Calculated properties

Formula  Symmetry  Case  Functional  Remark  Result  experiment
Al1 Nb6 Sn1  No. 200  -  DFT-LDA  -  volume 17.3 Å³/atom  -
B5 N4 P1  No. 44  -  PET-OMAD-S (machine-learned potential)  -  formation energy -0.87 eV/atom  -
3R-WS2  -  -0.8% uniaxial strain along [1-100]  DD-RSH-CAM  -  calculated band gap 1.75 eV  unstrained WS2 (3R, R3m): optical gap = 2.07 eV
Li7 O6 Ta1  No. 146  -2.25% biaxial strain in the (11-20) plane, other dimensions held  r²SCAN  -  calculated band gap 5.06 eV  -
HfTaV2C4  Cmmm  -  r²SCAN  -  formation energy -0.66 eV/atom  -
As2 Ga6 N3 P1  No. 157  -  HSE  -  calculated band gap 0.00 eV  -
AgCuIn2Se4  I-42m  -  GGA-PBEsol  without LO-TO splitting  highest zone-center phonon frequency 209 cm-1  -
tetragonal HfO2  -  at 7.5 GPa  PET-OMAD-S (machine-learned potential)  -  volume 10.5 Å³/atom  HfO2 (P21/c) at ambient pressure: volume = 11.53 Å³/atom (diffraction)